MoP<sub>3</sub>TaW in Amm2 / r2SCAN / near-Fermi-level density of states (DOS, window half-width ≈ 0.2 eV) 0.419 states/eV per atom
rutile iridium oxide / PBEsol / near-Fermi-level density of states (DOS, window half-width ≈ 0.2 eV) 0.507 states/eV per atom
WPtS4 in P-6m2, +2% biaxial strain in the (0001) plane / GFN1-xTB (tight binding) / near-Fermi-level density of states (DOS, window half-width ≈ 0.2 eV) 0.598 states/eV per atom / total energy per atom referenced to zero strain 3.392 meV per atom / average in-plane stress (tensile positive) 1.922 GPa
CrPd<sub>3</sub> in R-3m / PBE (remark: not the ground state) / near-Fermi-level density of states (DOS, window half-width ≈ 0.2 eV) 1.218 states/eV per atom / avg. Fermi velocity v<sub>F</sub> 3.147 10⁵ m/s / spin polarization around the Fermi energy 24.53 % / maximum spin magnetic moment on a single atom 1.044 μ_B
La2MnTiS6 in Fm-3m / PBEsol / near-Fermi-level density of states (DOS, window half-width ≈ 0.2 eV) 0.428 states/eV per atom / spin polarization around the Fermi energy -18.02 % / maximum spin magnetic moment on a single atom 2.692 μ_B
alpha-tin monoxide in P4/nmm, -1% equibiaxial strain in (001) / LDA / near-Fermi-level density of states (DOS, window half-width ≈ 0.2 eV) 0.081 states/eV per atom / total energy per atom referenced to zero strain 2.181 meV per atom / average in-plane stress (tensile positive) -1.951 GPa
ordered Ba<sub>0.5</sub>Ca<sub>0.5</sub>Sb<sub>2</sub> in Pm, +1.6% equibiaxial strain in (001) / PBEsol (remark: doubtful) / near-Fermi-level density of states (DOS, window half-width ≈ 0.2 eV) 0.256 states/eV per atom
N<sub>2</sub>Pr in Fm-3m, P = 6 GPa / PBEsol / near-Fermi-level density of states (DOS, window half-width ≈ 0.2 eV) 1.257 states/eV per atom
MoS<sub>4</sub>Ta in P-6m2 / r²SCAN+D3(BJ) / near-Fermi-level density of states (DOS, window half-width ≈ 0.2 eV) 0.388 states/eV per atom / Hill-averaged shear modulus G<sub>H</sub> 34.79 GPa / Hill-averaged Young's modulus 87.10 GPa / stiffness matrix element C11 218.4 GPa / stiffness matrix element C12 66.69 GPa / stiffness matrix element C13 8.39 GPa
orthorhombic NiGe in Pnma, -1.6% uniaxial strain along [100] / PBE / near-Fermi-level density of states (DOS, window half-width ≈ 0.2 eV) 0.333 states/eV per atom / total energy per atom referenced to zero strain 1.696 meV per atom / uniaxial stress (tension positive) -2.210 GPa
GeY in Cmcm, at the lattice parameters of ScGe / PBE / near-Fermi-level density of states (DOS, window half-width ≈ 0.2 eV) 0.480 states/eV per atom
Bi<sub>2</sub>GaTl in P4/mmm, +2% equibiaxial strain in (001) / LDA (remark: doubtful) / near-Fermi-level density of states (DOS, window half-width ≈ 0.2 eV) 0.418 states/eV per atom / avg. Fermi velocity v<sub>F</sub> 6.366 10⁵ m/s
S<sub>3</sub>SeWZr in P3m1 / PBEsol / near-Fermi-level density of states (DOS, window half-width ≈ 0.2 eV) 0.286 states/eV per atom
aluminum in Fm-3m, P = 4 GPa / PBE / near-Fermi-level density of states (DOS, window half-width ≈ 0.2 eV) 0.373 states/eV per atom / avg. Fermi velocity v<sub>F</sub> 14.73 10⁵ m/s
MoPdSi in F-43m / PBE / near-Fermi-level density of states (DOS, window half-width ≈ 0.2 eV) 0.748 states/eV per atom / avg. Fermi velocity v<sub>F</sub> 1.934 10⁵ m/s / spin polarization around the Fermi energy 52.20 % / stiffness matrix element C11 148.2 GPa / stiffness matrix element C12 159.9 GPa / stiffness matrix element C44 16.05 GPa
cobalt in Im-3m / r2SCAN / near-Fermi-level density of states (DOS, window half-width ≈ 0.2 eV) 0.954 states/eV per atom / avg. Fermi velocity v<sub>F</sub> 4.929 10⁵ m/s / spin polarization around the Fermi energy -71.84 % / maximum spin magnetic moment on a single atom 2.002 μ_B; vs experimental value: Co (Im-3m): ordered moment 1.7 μB (film, for Co)
RhRu<sub>2</sub> in C2/c, uniaxially strained by +2.4% along [001], zero transverse strain / PW91 / near-Fermi-level density of states (DOS, window half-width ≈ 0.2 eV) 0.927 states/eV per atom
AsGa<sub>3</sub>PSb in P3m1, +1.5% equibiaxial strain in (0001) / r2SCAN / near-Fermi-level density of states (DOS, window half-width ≈ 0.2 eV) 0.016 states/eV per atom
CoTi in Pm-3m / PBEsol / near-Fermi-level density of states (DOS, window half-width ≈ 0.2 eV) 1.066 states/eV per atom / avg. Fermi velocity v<sub>F</sub> 3.224 10⁵ m/s / stiffness matrix element C11 228.0 GPa / stiffness matrix element C12 150.8 GPa / stiffness matrix element C44 64.73 GPa / maximum spin magnetic moment on a single atom 0.750 μ_B; vs experimental value: C11 203 GPa (rectangular parallelepiped resonance), C12 129 GPa (rectangular parallelepiped resonance), C44 68 GPa (rectangular parallelepiped resonance)
B2 RuTi in Pm-3m, P = 5 GPa / r2SCAN / near-Fermi-level density of states (DOS, window half-width ≈ 0.2 eV) 0.224 states/eV per atom / avg. Fermi velocity v<sub>F</sub> 7.649 10⁵ m/s
C16 NiZr<sub>2</sub>, +2% equibiaxial strain in (001) / PBEsol / near-Fermi-level density of states (DOS, window half-width ≈ 0.2 eV) 1.167 states/eV per atom
AlInSe<sub>3</sub> in P6<sub>3</sub>/mmc / PBEsol (remark: doubtful) / near-Fermi-level density of states (DOS, window half-width ≈ 0.2 eV) 0.013 states/eV per atom
CGeSi<sub>4</sub>Sn<sub>2</sub> in Cm, +1.5% equibiaxial strain in (001) / PBEsol / near-Fermi-level density of states (DOS, window half-width ≈ 0.2 eV) 0.122 states/eV per atom / total energy per atom referenced to zero strain 4.105 meV per atom / average in-plane stress (tensile positive) 2.155 GPa
IrZr<sub>2</sub> in I4/mcm / WC / near-Fermi-level density of states (DOS, window half-width ≈ 0.2 eV) 1.093 states/eV per atom